Simulation summary

Formula, Symmetry, Case, Theory, Result, experimental value
tetragonal Fe2As, P4/nmm, -, PBE, length of lattice vector a 3.671 angstrom; cell length c 5.785 angstrom, "a = 3.627, c = 5.973 Å (Cu2Sb type)"
cubic trisilver arsenate, P-43n, -, r2SCAN, length of lattice vector a 6.144 angstrom, "a = 6.132 Å (H2_1, 90 K, diffraction)"
cubic ZnAg₃, Pm-3m, -, PBEsol, length of lattice vector a 3.999 angstrom; D_calc 10.10 g/cm³; mean nearest-neighbour distance 2.828 angstrom; minimum interatomic distance 2.828 angstrom, -
tetragonal aurous bromide, P4₂/ncm, under -1.6% of biaxial strain in the (001) plane, PBE+D3(BJ), length of lattice vector a 4.138 angstrom; cell length c 12.60 angstrom, "unstrained AuBr (P42/ncm): a = 4.296, c = 12.146 Å (diffraction)"